| compound | space group | functional | remark | result | experiment |
|---|---|---|---|---|---|
| AuRhF6 | R-3, #148 | r2SCAN | - | largest atomic moment 0.82 μB; magnetisation 0.22 T; lead of parallel spins over the best other order 35 meV per magnetic atom | - |
| Sr3NdNi4 | R-3m, #166 | r2SCAN | 4f moments left out; the magnetic order is undecided | largest atomic moment 0.36 μB; magnetisation 0.00 T; size of the spin polarisation at Fermi level 0.0 %; lead of parallel spins over the best other order -4 meV per magnetic atom | - |
| Mg2MnSbO6 | P1, #1 | r2SCAN+U | - | largest atomic moment 3.36 μB; magnetisation 0.00 T; lead of parallel spins over the best other order -1 meV per magnetic atom | - |
| UIn5 | Cmmm, #65 | r2SCAN | - | largest atomic moment 2.73 μB; magnetisation 0.00 T; size of the spin polarisation at Fermi level 0.0 %; lead of parallel spins over the best other order -16.8 meV per magnetic atom | - |
| Ca3Ni8Pd | R-3m, #166 | r2SCAN | the magnetic order is undecided | largest atomic moment 0.53 μB; magnetisation 0.21 T; size of the spin polarisation at Fermi level 50 %; lead of parallel spins over the best other order -0.1 meV per magnetic atom | - |
| GdZrSb | I4/mmm, #139 | r2SCAN+rVV10 | the magnetic order is undecided | largest atomic moment 7.30 μB; magnetisation 1.19 T; size of the spin polarisation at Fermi level 18 %; lead of parallel spins over the best other order 1 meV per magnetic atom | - |
| DyFeNiSi2 | I-4m2, #119 | r2SCAN | 4f moments left out | largest atomic moment 1.89 μB; magnetisation 0.00 T; size of the spin polarisation at Fermi level 0.0 %; lead of parallel spins over the best other order -65 meV per magnetic atom | - |
| YTcSi | P4/nmm | r2SCAN | - | largest atomic moment 0.53 μB; magnetisation 0.05 T; size of the spin polarisation at Fermi level 37 %; lead of parallel spins over the best other order 11 meV per magnetic atom | - |
| fluorite neptunium dioxide | - | HSE06 | - | largest atomic moment 2.69 μB; magnetisation 0.88 T; lead of parallel spins over the best other order 3 meV per magnetic atom | - |
| BaHo3Ir3 | P4/nmm, #129 | r2SCAN | 4f moments left out; the magnetic order is undecided | largest atomic moment 0.16 μB; magnetisation 0.02 T; size of the spin polarisation at Fermi level 17 %; lead of parallel spins over the best other order 2 meV per magnetic atom | - |
| MoFeP | Pnma, #62 | r2SCAN | the magnetic order is undecided | largest atomic moment 0.44 μB; magnetisation 0.00 T; size of the spin polarisation at Fermi level 0.0 %; lead of parallel spins over the best other order -4 meV per magnetic atom | - |
| tetragonal cobalt(II) selenide | - | r2SCAN | - | largest atomic moment 1.66 μB; magnetisation 0.00 T; size of the spin polarisation at Fermi level 0.0 %; lead of parallel spins over the best other order -58 meV per magnetic atom | - |
| FeBe4Al | F-43m, #216 | r2SCAN | - | largest atomic moment 1.81 μB; magnetisation 0.00 T; size of the spin polarisation at Fermi level 0.0 %; lead of parallel spins over the best other order -121 meV per magnetic atom | - |
| NaZr4Se5 | R3m | r2SCAN | - | largest atomic moment 0.06 μB; magnetisation 0.01 T; size of the spin polarisation at Fermi level 28 %; lead of parallel spins over the best other order 0.2 meV per magnetic atom | - |
| Pa2NiIn4Te2 | I4/mmm | r2SCAN | - | largest atomic moment 1.01 μB; magnetisation 0.00 T; size of the spin polarisation at Fermi level 0.0 %; lead of parallel spins over the best other order -29 meV per magnetic atom | - |
| neptunium arsenide (NpAs) | R-3m, #166 | r2SCAN | - | largest atomic moment 3.67 μB; magnetisation 0.87 T; size of the spin polarisation at Fermi level 16 %; lead of parallel spins over the best other order 41 meV per magnetic atom | NpAs (Fm-3m): ordered moment = 2.5 μB (for Np) |
| CsCuNiSe2 | I-4m2, #119 | PBE | - | largest atomic moment 0.69 μB; magnetisation 0.00 T; size of the spin polarisation at Fermi level 0.0 %; lead of parallel spins over the best other order -10 meV per magnetic atom | - |
| SrCoN | Cmcm, #63 | r2SCAN+rVV10 | - | largest atomic moment 1.41 μB; magnetisation 0.00 T | - |
| Pa2As3Se | P4/nmm, #129 | r2SCAN | - | largest atomic moment 0.86 μB; magnetisation 0.00 T; size of the spin polarisation at Fermi level 0.0 %; lead of parallel spins over the best other order -12 meV per magnetic atom | - |
| NbRuBi | I4/mmm | r2SCAN+rVV10 | the magnetic order is undecided | largest atomic moment 0.58 μB; magnetisation 0.00 T; size of the spin polarisation at Fermi level 0.0 %; lead of parallel spins over the best other order -1.9 meV per magnetic atom | - |
| CsLaRh4As4 | P4/mmm | r2SCAN+rVV10 | - | largest atomic moment 0.09 μB; magnetisation 0.02 T; size of the spin polarisation at Fermi level 31 %; lead of parallel spins over the best other order 5 meV per magnetic atom | - |
| ZrNi2P2 | P-3m1, #164 | r2SCAN | the magnetic order is undecided | largest atomic moment 0.12 μB; magnetisation 0.05 T; size of the spin polarisation at Fermi level 10 %; lead of parallel spins over the best other order 1 meV per magnetic atom | - |
| LaUSe2 | R-3m, #166 | r2SCAN | the magnetic order is undecided | largest atomic moment 2.72 μB; magnetisation 0.34 T; size of the spin polarisation at Fermi level 19 %; lead of parallel spins over the best other order 0.0 meV per magnetic atom | - |
| ferric arsenate (FeAsO4) | P-1, #2 | r2SCAN+U | - | largest atomic moment 3.89 μB; magnetisation 0.00 T; lead of parallel spins over the best other order -26 meV per magnetic atom | FeAsO4 (P21/c): ordered moment = 4.01 μB (for Fe, 4.2 K, time-of-flight neutron powder diffraction) |